Simulation summary

1. RhCuAg2 in P4/mmm: PET-OMat-S (machine-learned potential) mean atomic volume 15.3 A^3/atom
2. CoCuAg2 in Fm-3m: PET-OMat-S (machine-learned potential) mean atomic volume 14.7 A^3/atom
3. B1 YSe: GGA-PBEsol mean atomic volume 23.1 A^3/atom [expt.: volume 23.19 Å³/atom (diffraction)]
4. Ir, +3.6% strain applied along the [001] axis: GGA-PBEsol mean atomic volume 14.3 A^3/atom [expt.: unstrained Ir (Fm-3m): volume 14.15 Å³/atom (diffraction)]
5. ZrMoC in I41md: GGA-PBEsol mean atomic volume 14.4 A^3/atom
6. zinc-blende ZnO, +0.75% (001) biaxial strain: Tersoff (force field) mean atomic volume 11.8 A^3/atom [expt.: unstrained ZnO (P63mc): volume 11.90 Å³/atom (293 K, diffraction)]
7. potassium zinc antimonide KZnSb in No. 187, +1.5% (0001) biaxial strain: GGA-PBEsol mean atomic volume 31.6 A^3/atom [expt.: unstrained KZnSb (P63/mmc): volume 31.24 Å³/atom (diffraction)]
8. Lu in P63/mmc: optB88-vdW mean atomic volume 28.0 A^3/atom [expt.: volume 29.69 Å³/atom (diffraction)]
9. TiRuCN in No. 123: GGA-PBEsol mean atomic volume 9.7 A^3/atom
10. vacancy-ordered double perovskite Cs2SnCl6 in No. 225, -1% (001) biaxial strain: GGA-PBEsol mean atomic volume 30.4 A^3/atom [expt.: unstrained Cs2SnCl6 (Fm-3m): volume 30.77 Å³/atom (diffraction)]
11. Ca3NTl in No. 221: PET-OMAD-S (machine-learned potential) mean atomic volume 23.2 A^3/atom
12. rock-salt ScS in Fm-3m: r²SCAN mean atomic volume 17.7 A^3/atom [expt.: volume 17.23 Å³/atom (diffraction)]
13. beta-Mg2Si, -1.5% (001) biaxial strain: LDA mean atomic volume 19.9 A^3/atom [expt.: unstrained Mg2Si (Fm-3m): volume 21.34 Å³/atom (diffraction)]
14. AlBAs2 in No. 160, P = 20 GPa: TPSS mean atomic volume 15.7 A^3/atom
15. Ga4SbP3 in P-43m: GGA-PBE mean atomic volume 23.3 A^3/atom
16. titanium tantalum germanide TiTaGe2 in No. 47: GGA-PBEsol mean atomic volume 15.8 A^3/atom
17. tungsten silicide WSi in No. 221: PET-MAD-S 1.6 (machine-learned potential) mean atomic volume 14.0 A^3/atom
18. Al2N in I41/amd: PET-OMat-S (machine-learned potential) mean atomic volume 11.4 A^3/atom
19. titanium niobium hydride TiNb3H8 in No. 221: GGA-PBEsol mean atomic volume 7.5 A^3/atom
20. β-KBiS2: GGA-PBEsol mean atomic volume 26.6 A^3/atom [expt.: volume 27.18 Å³/atom (293 K, diffraction)]
21. intermetallic Mo2RhAl5 in No. 123: GGA-PBEsol mean atomic volume 14.7 A^3/atom
22. fluorite-type AuAl2: PBE+D3(BJ) mean atomic volume 17.9 A^3/atom [expt.: volume 18.00 Å³/atom (diffraction)]
23. D022 TiAl3: GGA-PBE mean atomic volume 15.9 A^3/atom
24. HfTa2CN2 in No. 156: GGA-PBE mean atomic volume 11.3 A^3/atom
25. Mo2CGe in No. 194: GGA-PBEsol mean atomic volume 13.0 A^3/atom
26. hieratite (K2SiF6): GGA-PBEsol mean atomic volume 14.6 A^3/atom [expt.: volume 14.99 Å³/atom (diffraction)]
27. ZnTe in F-43m, -0.5% biaxial strain in the (110) plane: MACE-MPA-0 (machine-learned potential) mean atomic volume 29.7 A^3/atom [expt.: unstrained ZnTe (F-43m): volume 28.22 Å³/atom (diffraction)]
28. BN in No. 42, +0.5% (010) biaxial strain: rev-vdW-DF2 mean atomic volume 9.1 A^3/atom [expt.: unstrained BN (F-43m): volume 5.91 Å³/atom (diffraction)]
29. Ta in Im-3m, +1% biaxial strain in the (001) plane: r²SCAN mean atomic volume 18.2 A^3/atom [expt.: unstrained Ta (Im-3m): volume 18.01 Å³/atom (diffraction)]
30. InGaN2 in P3m1, +1.2% biaxial strain in the (0001) plane: GGA-PBEsol mean atomic volume 13.6 A^3/atom
31. ordered Al0.25Sc0.25In0.5N in No. 119: GGA-PBEsol mean atomic volume 11.2 A^3/atom
32. rock-salt HfN: AM05 mean atomic volume 11.4 A^3/atom [expt.: volume 11.53 Å³/atom (diffraction)]